Computed values

Compound	Space group	Functional	Cell volume per atom [Å^3/atom]	experimental value
LiOH	P4/nmm	DFT-LDA	8.2	volume 9.08 Å³/atom (diffraction)
ordered Hf₀.₅Ti₀.₅	No. 8	DFT (PBEsol)	19.2	-
TiNbSi₄	No. 22	DFT (PBEsol)	14.1	-
cubic silver oxide	No. 224	WC	17.7	volume 17.98 Å³/atom (diffraction)
ordered MgSe₀.₄Te₀.₆	No. 12	CHGNet 0.3.0 (machine-learned potential)	24.6	-
cadmium tin phosphide	No. 160	DFT (PBE)	26.5	-
IGZO	No. 160	r²SCAN+rVV10	11.6	-
InSb₃Se₃Te₃	No. 8	MACE-MPA-0+D3(BJ) (machine-learned potential)	28.5	-
Ce₂Ni₅Cu₅	No. 38	DFT (PBE)	14.5	-
ScInAlGaO₆	No. 146	DFT (PBEsol)	10.4	-
Cu₁₂AlZnBi₂	No. 187	DFT (PBEsol)	13.7	-
In₅Sb₄Bi	No. 44	DFT (PBEsol)	35.3	-